Computed values

- Rh₂TaHf₃ (space group P4/mmm): DFT-PBEsol volume per atom 17.7 Å³/atom
- ordered In₀.₂₅Al₀.₇₅P₀.₅As₀.₅ (space group R3m), under biaxial strain of +2% in the (0001) plane: DFT-HSE06 volume per atom 23.7 Å³/atom
- SnCu₃ (space group P6₃/mmc), under biaxial strain of -1% in the (0001) plane: DFT-r2SCAN volume per atom 13.9 Å³/atom; vs experimental value: unstrained SnCu3 (Cmcm): volume = 14.29 Å³/atom (293 K, diffraction)
- CuNb2S5O (space group P1): PET-OMAD-S (machine-learned potential) volume per atom 20.3 Å³/atom
- Co10SiGe (space group Imm2): HISS (remark: doubtful: the cell isn't fully relaxed) volume per atom 12.4 Å³/atom
- ordered In₀.₇₅Al₀.₂₅As₀.₅P₀.₅ (space group Fmm2): PET-OMAD-S (machine-learned potential) volume per atom 25.3 Å³/atom
- Hg4BeS4Se (space group R3m): DFT-PBEsol volume per atom 23.6 Å³/atom
- NiPd₄ (space group Fmmm): DFT-HSE06 volume per atom 14.4 Å³/atom
- SnCa₃Se₄ (space group Pm3̄m): PET-OMAD-S (machine-learned potential) volume per atom 25.6 Å³/atom
- Ga2O3 (space group R-3), at 3 GPa: rMS-RPBEl volume per atom 10.3 Å³/atom; vs experimental value: Ga2O3 (C2/m) at ambient pressure: volume = 10.44 Å³/atom (273 K, diffraction)
- Al₄V₂Hf (space group I4/mmm): DFT-PBEsol volume per atom 15.4 Å³/atom
- ordered K₀.₂Na₀.₈Cl (space group R3̄m): DFT (LDA) volume per atom 22.1 Å³/atom
- Cu₄AuHf (space group F4̄3m): optB86b-vdW volume per atom 13.7 Å³/atom
- Pb2SnSTe2 (space group P3m1), +1.6% biaxial strain in the (0001) plane: PET-OMat-S (machine-learned potential) volume per atom 32.1 Å³/atom
- SbGa₂Al₃As₆ (space group P3m1): DFT-PBEsol volume per atom 24.3 Å³/atom
- Cd3ZnS2Se2 (space group R3m): DFT-HSE06 volume per atom 25.7 Å³/atom